Computed values

1. HfSiO4 (P63mc): HSE06 calculated smallest direct gap 6.296 eV
2. monoclinic KHS(110) (P21/m), 9.5 Å thick: r²SCAN calculated smallest direct gap 3.872 eV
3. trigonal GeSiCSn(11-20) (P3m1), 7.4 Å thick: PBE calculated smallest direct gap 0.335 eV
4. trigonal Cd2ZnTe3 (P3m1): HSE06@PBE calculated smallest direct gap 1.266 eV
5. orthorhombic HfTiO4(100) (Pmn21), 7.8 Å thick: PBEsol calculated smallest direct gap 3.985 eV
6. Sr2PdO3 (Immm): HSE06@PBE calculated smallest direct gap 2.232 eV
7. trigonal CaZn2Sb2(11-20) (P-3m1), 4.5 Å thick: PBEsol calculated smallest direct gap 1.712 eV [expt.: bulk CaZn2Sb2 (P-3m1): band gap 0.26 eV (polycrystal, thermal gap from the Seebeck maximum)]
8. GaAlN2, (110)-oriented slab, roughly 10 Å in thickness, corresponding to a {100} face of the cubic parent: PBE calculated smallest direct gap 1.429 eV
9. rhombohedral GeSiC2(11-20) (R3m), 9.5 Å layer with hydrogen surface passivation: HSE06@PBE calculated smallest direct gap 3.065 eV
10. monoclinic Ge2SeTe (P21/m), 2D sheet, 1 layer thick: PBE0@PBE calculated smallest direct gap 1.657 eV
11. 1T-SnSSe, 2D sheet, 4 layers thick: optB88-vdW calculated smallest direct gap 0.792 eV
12. rhombohedral GaAlO3(11-20) (R3c), 4.9 Å thick: HSE06@PBE calculated smallest direct gap 3.708 eV [expt.: GaAlO3 (alloy, R-3c): band gap 6.45 eV (film, XPS energy-loss onset)]
13. trigonal ZrSSe (P3m1), 2D sheet, 3 layers thick: PBE+D3(BJ) calculated smallest direct gap 1.171 eV
14. tetragonal KAlF4(100) (I-4m2), 11.0 Å thick: HSE06@PBE calculated smallest direct gap 8.304 eV
15. Mg2CdZnO4 (P4mm), (110) surface, 11.1 Å film: HSE06@PBE calculated smallest direct gap 3.064 eV
16. monoclinic ZrS2 (P21/c): PBE calculated smallest direct gap 0.923 eV
17. rhombohedral MgZnO2(11-20) (R-3m), 6.1 Å thick: PBE0@PBE calculated smallest direct gap 3.446 eV [expt.: MgZnO2 (alloy, P63mc): band gap 4.5 eV (film)]
18. monoclinic In4GaAlN6(010) (Cm), 15.3 Å thick: PBE0@PBE calculated smallest direct gap 2.290 eV
19. Pb3CdS4 (R-3m), (11-20) surface, 8.2 Å film: HSE06 calculated smallest direct gap 2.268 eV
20. orthorhombic SnGeS2 (Pmc21), 2D sheet, 3 layers thick: GLLB-SC calculated smallest direct gap 1.726 eV
21. BiTeI (P3m1), sheet, 3 layers: HSE06@PBE calculated smallest direct gap 1.542 eV [expt.: bulk BiTeI (P-3m1): band gap 0.38 eV]
22. trigonal TiSiC2(11-20) (P3m1), 4.9 Å thick: HSE03 calculated smallest direct gap 1.031 eV
23. CuPt-ordered AlGaAs2 (R3m): WC calculated smallest direct gap 0.647 eV
24. trigonal SnO2 (P3221): HSE06@PBE calculated smallest direct gap 3.402 eV [expt.: SnO2 (P42/mnm): band gap 3.6 eV (300 K, optical)]